Calculated properties

r2SCAN run on Sc₂MgRuC (No. 123) finished: mean net atomic charge of Sc from Bader analysis = 1.46 e, mean net atomic charge of Ru from Bader analysis = -1.61 e, mean net atomic charge of C from Bader analysis = -1.69 e
r2SCAN run on LaEu₂TaO₆ (No. 12) finished: effective mass of electrons along the crystallographic b axis = 0.59 m_e, electron effective mass me* at 3° from c = 0.67 m_e, electron eff. mass (3° off the (100) normal) = 1.2 m_e
r2SCAN run on RbSF₅ (No. 62) finished: V/N = 16.4 Å3/atom; vs measured: volume 16.86 Å³/atom (diffraction)
r2SCAN run on GeO₂ (No. 15) finished: ratio of bulk to shear moduli (K/G) = 1.88, longitudinal sound velocity = 3.75 km s⁻¹, sound velocity vT (shear mode) = 2.09 km s⁻¹, average acoustic velocity = 2.33 km s⁻¹, Debye temperature = 259 K, minimum phonon thermal conductivity = 0.62 W m⁻¹ K⁻¹; vs measured: GeO2 (amorphous): longitudinal speed of sound 3.61 km/s (290 K); GeO2 (rutile, P42/mnm): transverse speed of sound 4.9 km/s (298 K); GeO2 (tetragonal, P42/mnm): Debye temperature 870 K